Simulation summary

We ran HSE06 + SOC on conduction-band electrons in RbNbO3 (P-1, #2) (remark: The electrons are so heavy that they may hop rather than move in bands, which the calculation assumes) and found that its Seebeck coefficient at 300 K (doping 1e+18 per cm³) is -676 μV/K, its Seebeck coefficient at 300 K (doping 1e+19 per cm³) is -477 μV/K, its Seebeck coefficient at 300 K (doping 1e+20 per cm³) is -282 μV/K and its Seebeck coefficient at 300 K (doping 1e+21 per cm³) is -99 μV/K.

We ran HSE06 on X2-Y2SiO5 (C2/c) and found that its electronic permittivity is 3.16, its refractive index is 1.78, its birefringence is 0.023, its reflectance below the gap is 0.079 and its electronic polarisability is 10.7 Å³ per formula unit. In the lab, it shows an electronic permittivity of 3.16 (greatest principal value, infrared generalized ellipsometry) and a refractive index of 1.8 (at 420 nm, at emission peak wavelength).

When Lu3Y5O12 (P1, #1) is calculated with r2SCAN, the strongest Raman line is 379 cm-1, the strongest Raman line percent of area is 21, the strongest Raman line efficiency is 38 ×10⁻⁹ per cm per sr, the total Raman efficiency is 180 ×10⁻⁹ per cm per sr and the mean electronic permittivity is 3.79.

We ran HSE06 + SOC on hole-type charge carriers in CsAg3S2 (C2/m, #12) and found that its Seebeck coefficient at 900 K (doping 1e+18 per cm³) is 706 μV/K, its Seebeck coefficient at 900 K (doping 1e+19 per cm³) is 511 μV/K, its Seebeck coefficient at 900 K (doping 1e+20 per cm³) is 314 μV/K and its Seebeck coefficient at 900 K (doping 1e+21 per cm³) is 131 μV/K.